Simulation summary

FeAl (iron monoaluminide) [Pm-3m], uniaxially strained by +1% along [110] / MEAM (force field) / volume: 12.5 Å^3/atom; vs experiment: unstrained FeAl (Pm-3m): volume = 12.32 Å³/atom (diffraction)
Ga2O5Si [Pnma] / GGA-PBEsol / volume: 11.3 Å^3/atom
Au2Pd6W [C2/m] / GGA-PBEsol / volume: 15.1 Å^3/atom
FeSbO4 (ferric antimonate) [I41md] / r2SCAN meta-GGA / volume: 11.0 Å^3/atom
Br2HTl [I4/mcm] / r2SCAN meta-GGA / volume: 28.0 Å^3/atom
InNaSe2 [R-3m] / DFT-LDA / volume: 23.1 Å^3/atom; vs experiment: volume = 23.79 Å³/atom (diffraction)
SrO2 (strontium dioxide) [Pnma], (010)-plane biaxial strain: +0.5% / GGA-PBEsol / volume: 17.1 Å^3/atom; vs experiment: unstrained SrO2 (I4/mmm): volume = 13.76 Å³/atom (diffraction)
AgAl3CuHgY3 [P-6] / r2SCAN meta-GGA / volume: 20.9 Å^3/atom
ordered Co3Al0.5Ga0.5 [P4/mmm], (110)-plane biaxial strain: +1.5% / CHGNet 0.3.0 (machine-learned potential) (remark: doubtful: it relaxed to a cell whose proportions differ from the given one's by over 8%) / volume: 11.6 Å^3/atom
C18H12N2O2 [C2], pressure: 2 GPa / r2SCAN+D3(BJ) / volume: 8.7 Å^3/atom
C3Cr4N3V2 [P3m1] / r2SCAN+rVV10 / volume: 8.2 Å^3/atom
ILa2O4Yb [P4/mmm], (001)-plane biaxial strain: +1% / GGA-PBEsol / volume: 19.0 Å^3/atom